Computed values

NiCu (Amm2) | DFT (PBEsol) | lattice parameter a 4.096 Å | length of lattice vector b 2.467 Å | unit-cell edge length c 4.274 Å | mass density 9.400 g/cc | average nearest-neighbour interatomic distance 2.467 Å
Cu2O (Pn-3m) | DFT (PBE) | volume per atom 13.6 Å³/atom; vs lab value: volume 12.97 Å³/atom (diffraction)
lithium bismuthate (R-3c), lattice parameters set to LiNbO3 values | DFT (PBE) | average nearest-neighbour interatomic distance 1.846 Å | average Bi-site bond length (6 nearest neighbors) 2.065 Å
Pb2ZrHfO6 (P4/mmm) | B3LYP | theoretical minimum direct energy gap 3.996 eV